Simulation summary

CaZrC4 [P-1] / DFT-PBEsol / longest Zr bond length in the first coordination shell: 2.538 Å
SnZn2O3 [P63mc] / MACE-MPA-0 (machine-learned potential) / ΔE_f: -1.36 eV atom⁻¹
Au3La [Fm-3m] / vdW-DF-cx / volume: 21.7 A^3/atom
K2PbIF6 [Fm-3m] / DFT-PBEsol / computed band gap: 0.00 eV
SiSn [C2/c] / DFT (LDA) / ΔE_f: 0.18 eV atom⁻¹
Pb4SnSe3Te2 [Cm] / DFT-r2SCAN (remark: doubtful) / m_e*: 0.22 mₑ
AlB3N4 [Pmm2], under 2 GPa / PBE+D3(BJ) / volume: 9.7 A^3/atom
Ti2W2AlC3 [P3m1], +1% uniaxial strain along [0001] / DFT-r2SCAN / volume: 12.0 A^3/atom
K5RbS6 [Amm2] / DFT-r2SCAN / m_e*: 0.53 mₑ
YCr4Mn3O12 [Im-3] / PBE+U / a-axis length: 7.479 Å
GaIn2N2As [P3m1] / DFT (LDA) / average DOS within approximately ±0.2 eV of the Fermi level: 0.091 states/eV per atom
Cd3CSe [Pmmm] / DFT-PBE / ΔE_f: 0.45 eV atom⁻¹
PbSiGe2 [R3m] / DFT-PBE / average DOS within approximately ±0.2 eV of the Fermi level: 0.154 states/eV per atom / ⟨v_F⟩: 5.952 10⁵ m/s / Voigt–Reuss–Hill shear modulus: 26.40 GPa / VRH Young's modulus: 66.93 GPa / elastic stiffness constant C11: 83.80 GPa / elastic stiffness constant C12: 31.09 GPa
SiC [P-6m2] / r2SCAN+rVV10 (remark: without LO-TO splitting) / highest phonon wavenumber at q = 0 (without LO–TO splitting): 1025 cm-1 [observed: SiC (3-layer polytype, F-43m): highest zone-centre phonon 795 cm⁻¹ (Raman)]
rock-salt LiCl [Fm-3m] / GW (G₀W₀@LDA) / computed band gap: 9.19 eV [observed: band gap 9.4 eV (rock salt, mostly low-temperature values)]
HfZr2NbN4 [Cmmm] / PET-OMAD-S (machine-learned potential) / ΔE_f: -1.77 eV atom⁻¹
ZrSnPt2S8 [C2/m] / PET-OMat-S (machine-learned potential) / minimum optical phonon frequency ω_min at the Γ point (imaginary modes negative): -101.0 cm-1
In3Cu5O4 [C2/m] / DFT-PBE / volume: 17.1 A^3/atom
WMoO6 [Amm2] / PBE0@PBE / computed band gap: 3.71 eV
InAlAsSb [Pm], ε_[100] = +1.5%, uniaxial / PET-MAD-S 1.6 (machine-learned potential) / volume: 28.9 A^3/atom
Hf4Nb [P-3m1], under 0.5 GPa / MACE-MPA-0 (machine-learned potential) / volume: 21.6 A^3/atom
LaScO3 [P-3m1] / DFT-PBE / ΔE_f: -3.32 eV atom⁻¹
In3Sn [Cmmm] / DFT-PBE / average DOS within approximately ±0.2 eV of the Fermi level: 0.464 states/eV per atom / ⟨v_F⟩: 9.683 10⁵ m/s
LiScCo4Se8 [F-43m] / DFT-r2SCAN / ΔE_f: -0.65 eV atom⁻¹
Mo2Co [Fm-3m], at 3 GPa / PET-OMat-S (machine-learned potential) / volume: 15.5 A^3/atom
alpha-AlF3, under 2 GPa / DFT-PBE / m_e*: 0.54 mₑ
Mg3SeTe2 [P3m1], (0001) in-plane biaxial strain of +1% / BLYP / ΔE vs. the undeformed cell: 1.304 meV per atom / mean in-plane stress σ_∥ (positive = tensile): 0.661 GPa
AuInSe2 [P3m1] / DFT-PBEsol / ΔE_f: -0.21 eV atom⁻¹
Hf3SiO8 [Immm] / revPBE / volume: 11.7 A^3/atom
GaAlAsSb [Pmm2] / rev-vdW-DF2 (remark: doubtful: the gap is so narrow that the bands may be crossed or inverted) / computed band gap: 0.08 eV
Ru2CoSn [Fm-3m] / optB88-vdW / magnetic moment: 0.44 μB per atom
alpha-MnTe [P63/mmc], ε_[0001] = -3%, uniaxial / DFT-PBE / magnetic moment: 0.00 μB per atom